Calculated properties

Formula & Symmetry & Case & measured & Functional & Average volume per atom [Å3/atom] \\
\hline
RuCo₃Si₈ & Cmmm & - & - & GFN1-xTB (tight binding) & 14.4 \\
NiBi₂SnO₆ & R3 & - & - & PBEsol+U & 13.1 \\
LaIrSi₃ & I4mm & - & volume = 18.04 Å³/atom (diffraction) & vdW-DF-cx & 18.1 \\
LaYAl₂O₆ & I4̄2m & +3% biaxial strain in the (100) plane & - & r2SCAN+D3(BJ) & 10.9 \\
GeSi₂O₆ & C2 & +2% biaxial strain in the (001) plane & - & SevenNet-l3i5 (machine-learned potential) & 14.1 \\
LiNiMnO₄ & Imma & - & - & PBE+U & 10.0 \\
zincblende ZnSe & - & - & volume = 22.76 Å³/atom (diffraction) & PBEsol & 22.4 \\
ordered Sn₀.₁Ge₀.₂Si₀.₇ & R3m & - & - & PBE & 22.4 \\
CrTi2N3 & P-3m1 & - & - & MACE-MPA-0 (machine-learned potential) & 9.1 \\
CuAl3 & P4/mmm & - & - & RPBE+SOC & 15.4 \\
Nb3W3Zn4 & Amm2 & - & - & PET-OMAD-S (machine-learned potential) & 15.1 \\
Ti₈C₅ & R3̄m & -1.2% biaxial strain in the (0001) plane & - & PET-OMat-S (machine-learned potential) & 12.2 \\
Gd₄Ir₉Si₅ & R3̄m & - & - & PBE+U & 17.0 \\
BaPbZr2O6 & P4/mmm & - & - & PBE & 14.9 \\
Al2WMo & C2/m & -2% biaxial strain in the (001) plane & - & r2SCAN & 14.7 \\
InGaPAs & Cm & - & - & PET-OMat-S (machine-learned potential) & 25.0 \\
K₂SnWO₆ & P4/mmm & - & - & PET-OMat-S (machine-learned potential) & 13.5 \\
Ti₃Pd₃GeSi₂ & P6̄2m & -2.4% biaxial strain in the (0001) plane & - & PBE & 15.0 \\
Pb₂SiGeN₄ & P3m1 & +1% biaxial strain in the (0001) plane & - & PBE+D3(BJ) & 16.0 \\
In5P2As3 & Cm & - & - & PET-OMat-S (machine-learned potential) & 28.3 \\
cubic diamond (C) & - & +1% biaxial strain in the (001) plane & unstrained C (Fd-3m): volume = 5.67 Å³/atom (283 K, diffraction) & AIREBO (force field) & 5.7 \\
Ba₂TiSnO₆ & Pmm2 & +1.5% biaxial strain in the (001) plane & - & MACE-MPA-0 (machine-learned potential) & 14.2 \\
Al5P3As2 & Cm & - & - & PET-OMat-S (machine-learned potential) & 21.9 \\
TiAl₂ & Fm3̄m & - & TiAl2 (Cmmm): volume = 16.09 Å³/atom (diffraction) & PBEsol & 19.4 \\
PbSi₄C₃Ge₂ & P3m1 & - & - & MACE-MPA-0 (machine-learned potential) & 15.6 \\
AgO & P42/mmc & +0.8% biaxial strain in the (001) plane & unstrained AgO (C2/c): volume = 13.33 Å³/atom (diffraction) & PBE & 15.4 \\
Ag2CuSn & P3m1 & - & - & PBEsol & 17.5 \\
Hf₂ZrTaSi₄ & Pmm2 & - & - & PET-OMat-S (machine-learned potential) & 17.4 \\
Ta & Im3̄m & - & volume = 18.06 Å³/atom (diffraction) & WC & 17.7 \\
Rb2LiFeF6 & P-3m1 & - & Rb2LiFeF6 (R-3m): volume = 14.37 Å³/atom (diffraction) & PBE & 16.4 \\
CsCl-type CsH & Pm3̄m & - & CsH (Fm-3m): volume = 32.40 Å³/atom (diffraction) & LDA & 24.4 \\
α-Zr & - & - & volume = 23.28 Å³/atom (diffraction) & PBEsol & 22.5 \\